Computed values

anti-La2O3-type magnesium nitride was studied in HSE12s, where its computed E_g (direct) equals 2.985 eV and its median photon energy of the optical transitions equals 7.936 eV. As measured, Mg3N2 (anti-bixbyite, Ia-3) has a band gap of 2.8 eV.

Within HSE06+D3, HfZrPdS6 (P1) (+2% equibiaxial strain in (010), other strain components zero) is found to have a computed E_g (direct) of 1.786 eV, a strain energy E_s of 9.261 meV/atom and an average in-plane stress (tensile positive) of 3.519 GPa.

ordered Cs1.5Na1.5P (P3m1) was studied in HSE, where its computed E_g (direct) equals 0.202 eV.

ordered In0.25Ga0.75P0.5Sb0.5 (Cmm2) (+3% [100] uniaxial strain) was studied in HSE, where its computed E_g (direct) equals 0.580 eV.

vacancy-ordered double perovskite rubidium hexachloroplatinate (Fm-3m) (+1% equibiaxial strain in (001), other strain components zero) was studied in GW (G0W0@HSE06), where its computed E_g (direct) equals 4.860 eV.

Ti3PtS8 (R-3m) (at 1.5 GPa) was studied in HSE06+D3(BJ), where its computed E_g (direct) equals 0.678 eV.

Within HSE, Ca4GeTe2S3 (C2) (-1.6% [100] uniaxial strain) is found to have a computed E_g (direct) of 2.631 eV, a strain energy E_s of 1.785 meV/atom and an applied uniaxial stress (σ > 0 for tension) of -1.282 GPa.

Within rev-vdW-DF2, LiAg2PCl6 (R3) is found to have a computed E_g (direct) of 2.788 eV.

Within HSE06+D3, CuAg2PCl6 (R3) is found to have a computed E_g (direct) of 3.026 eV.

tetradymite-type Sb2SeTe2 (R-3m) (shear strain of +3.6% between the [1-100] and [0001] directions) was studied in M05, where its computed E_g (direct) equals 1.087 eV. When unstrained Sb2SeTe2 (R-3m) is measured, the band gap is 0.34 eV (296 K, optical transmission).

Within HSE, ordered GaSb0.6As0.4 (C2) is found to have a computed E_g (direct) of 0.887 eV and a median photon energy of the optical transitions of 3.932 eV.

alpha-TeO2 (P41212) (-2% uniaxial strain along [001]) was studied in HSE, where its computed E_g (direct) equals 4.194 eV. When unstrained TeO2 (alpha-TeO2 (paratellurite), P41212) is measured, the smallest direct gap is 3.79 eV (powder, diffuse reflectance spectroscopy).